DFT (r2SCAN) run on WMoRu2 (P4/mmm) (remark: without LO-TO splitting) finished: highest zone-center phonon frequency = 216 cm⁻¹
DFT (r2SCAN) run on tungsten trioxide (Pbcn, no. 60), under 6 GPa pressure (remark: without LO-TO splitting) finished: highest zone-center phonon frequency = 1088 cm⁻¹
SevenNet-0 (machine-learned potential) run on Mo₂Ta₃ (R-3m, no. 166) (remark: without LO-TO splitting) finished: highest zone-center phonon frequency = 161 cm⁻¹
DFT (r2SCAN) run on Cd2HgSe3 (Cc) (remark: without LO-TO splitting) finished: highest zone-center phonon frequency = 187 cm⁻¹
revPBE0+SOC run on magnesium hexafluorozirconate (R-3, no. 148) (remark: without LO-TO splitting) finished: highest zone-center phonon frequency = 643 cm⁻¹
DFT (PBEsol) run on Cd2Sn2SSe2Te (Pmm2) (remark: without LO-TO splitting) finished: highest zone-center phonon frequency = 184 cm⁻¹
DFT-LDA run on infinite-layer CuSrO₂ (P4/mmm, no. 123), +0.8% biaxial strain parallel to (001) (remark: without LO-TO splitting) finished: highest zone-center phonon frequency = 515 cm⁻¹ [measured: unstrained CuSrO2 (Cmcm): highest zone-centre phonon 580 cm⁻¹ (single crystal, polarized far-infrared reflectivity fit)]
hybrid DFT (HSE06) run on SnSrN (P4/nmm, no. 129) (remark: without LO-TO splitting) finished: highest zone-center phonon frequency = 657 cm⁻¹
DFT (PBEsol) run on Y3Ru2In (P4/mmm), +2% biaxial strain in the (110) plane, other dimensions held (remark: without LO-TO splitting) finished: highest zone-center phonon frequency = 209 cm⁻¹
PET-OMat-S (machine-learned potential) run on NbHfZrN₃ (P3m1, no. 156), -0.75% biaxial strain parallel to (0001) (remark: without LO-TO splitting) finished: highest zone-center phonon frequency = 523 cm⁻¹
DFT (PBEsol) run on HfIrGe2 (P4/nmm) (remark: without LO-TO splitting) finished: highest zone-center phonon frequency = 238 cm⁻¹
hybrid DFT (HSE06) run on B20 NiSi (P213), -1.2% uniaxial strain along [001] (remark: without LO-TO splitting) finished: highest zone-center phonon frequency = 387 cm⁻¹ [measured: NiSi (Pnma): highest zone-centre phonon 398 cm⁻¹ (film, Raman scattering at room temperature)]